{"compound": "ScLuAl2O6", "space_group": "I-42m", "method": "MACE-MPA-0 (machine-learned potential)", "enthalpy of formation [eV atom⁻¹]": -3.33}
{"compound": "CuRu2P2I2", "space_group": "F-43m, cubic", "system": "+1% [111] uniaxial strain", "method": "rSCAN", "near-Fermi-level density of states (DOS, window half-width ≈ 0.4 eV) [states/eV per atom]": 0.406}
{"compound": "hydrophilite (CaCl2)", "system": "+1.2% isotropic strain within the (010) plane", "method": "DFT (PBE)", "remark": "doubtful: the cell may not be fully relaxed; without LO-TO splitting", "top zone-centre optical mode [cm⁻¹]": 238}
{"compound": "LiAuO", "space_group": "Fddd, orthorhombic", "system": "-2.25% [100] uniaxial strain", "method": "HSE06@PBE", "calculated minimum vertical band gap [eV]": 1.438}
{"compound": "Cd2ZnF6", "space_group": "Immm", "system": "at 12 GPa", "method": "DFT (PBE)", "CBM effective mass [m₀]": 0.38}
{"compound": "FeSi-type RuGe", "method": "DFT (PBEsol)", "remark": "doubtful: the gap is so narrow that the bands may be crossed or inverted", "calculated energy gap [eV]": 0.14, "expt.": "band gap = 0.15 eV (B20 cubic, ceramic, electrical resistivity)"}
{"compound": "ordered NaMg0.5Hg0.5", "space_group": "P63/mmc, hexagonal", "method": "r2SCAN+SOC", "near-Fermi-level density of states (DOS, window half-width ≈ 0.2 eV) [states/eV per atom]": 0.460}
{"compound": "ordered Ge0.75Si0.25", "space_group": "P3m1, trigonal", "system": "applied [1-100]–[0001] shear of +3.6%", "method": "Tersoff (force field)", "remark": "without LO-TO splitting", "top zone-centre optical mode [cm⁻¹]": 435}
{"compound": "VS2", "system": "isolated sheet", "method": "DFT (PBEsol)", "remark": "doubtful", "magnetic moment per atom [Bohr magnetons per atom]": 0.10}
{"compound": "Li6NBr3", "space_group": "I4/m, tetragonal", "system": "-3% [100] uniaxial strain", "method": "DFT (PBE)", "calculated energy gap [eV]": 2.27}
{"compound": "NiCu3", "space_group": "Pm-3m, cubic", "method": "DFT (LDA)", "lowest zone-center optical phonon frequency (negative if imaginary) [cm⁻¹]": 195.6}
{"compound": "Mg4CBr4", "space_group": "I4/mmm, tetragonal", "system": "pressurized to 6 GPa", "method": "PBE+D3", "atomic volume [A^3/atom]": 18.2}
{"compound": "TiNbCSi", "space_group": "R3m, rhombohedral", "method": "PET-OMAD-S (machine-learned potential)", "atomic volume [A^3/atom]": 13.3}
{"compound": "2H-Si", "system": "-1% [1-100] uniaxial strain", "method": "SCC-DFTB (tight binding)", "E_strain [meV/atom]": 1.031, "longitudinal stress in uniaxial tension (+) or compression (−) [GPa]": -1.622}
{"compound": "Mo3VS4Se4", "space_group": "P3m1, trigonal", "system": "(0001) in-plane biaxial strain of +1%, no out-of-plane cell relaxation", "method": "PBE+D3(BJ)", "near-Fermi-level density of states (DOS, window half-width ≈ 0.4 eV) [states/eV per atom]": 0.142, "DOS spin polarization near EF [%]": -21.48, "maximum spin magnetic moment on a single atom [Bohr magnetons]": 0.789, "E_strain [meV/atom]": 2.632, "mean in-plane normal stress in the tension-positive convention [GPa]": 2.328}
{"compound": "MgBr2", "space_group": "P63/mmc", "method": "DFT (PBEsol)", "ρ [g/cm3]": 3.283, "⟨dNN⟩ [angstrom]": 2.582, "cell parameter a [angstrom]": 4.596, "unit cell dimension c [angstrom]": 10.18, "mean first-shell distance at the Br site [angstrom]": 2.610, "expt.": "MgBr2 (P-3m1): density = 3.72 g/cm³ (given as specific gravity)"}
{"compound": "MoS2", "system": "isolated sheet", "method": "DFT (LDA)", "CBM effective mass [m₀]": 0.45}
{"compound": "ZrGeO4", "space_group": "P2/c, monoclinic", "method": "rigid-ion Morse (force field)", "lowest zone-center optical phonon frequency (negative if imaginary) [cm⁻¹]": 96.38}
{"compound": "sodalite-type Cd4Al6O12S", "method": "SevenNet-l3i5+D3(BJ) (machine-learned potential)", "longitudinal sound speed in the polycrystalline material [km s⁻¹]": 6.027, "polycrystalline transverse sound velocity [km s⁻¹]": 2.840, "elastic Debye temperature θD [K]": 383.6}
{"compound": "ordered SnS0.5Se0.5", "space_group": "R-3m, rhombohedral", "system": "-2% isotropic strain within the (10-10) plane", "method": "DFT (PBE)", "E_strain [meV/atom]": 5.660, "mean in-plane normal stress in the tension-positive convention [GPa]": -1.613}
{"compound": "Fe3Pt6Ni2Ag", "space_group": "C2/m", "system": "+2.4% biaxial strain in the (010) plane", "method": "SevenNet-0 (machine-learned potential)", "E_strain [meV/atom]": 14.65, "mean in-plane normal stress in the tension-positive convention [GPa]": 6.973}
{"compound": "Sc5GaN6", "space_group": "P4/mmm, tetragonal", "system": "-1% isotropic strain within the (001) plane", "method": "MACE-MPA-0+D3(BJ) (machine-learned potential)", "E_strain [meV/atom]": 2.983, "mean in-plane normal stress in the tension-positive convention [GPa]": -4.465}
{"compound": "HfVTe4", "system": "isolated sheet", "method": "DFT (PBE)", "vacuum work function [eV]": 4.76}
{"compound": "Al2PBr", "space_group": "P-6m2", "system": "at 8 GPa", "method": "DFT (r2SCAN)", "calculated energy gap [eV]": 0.00}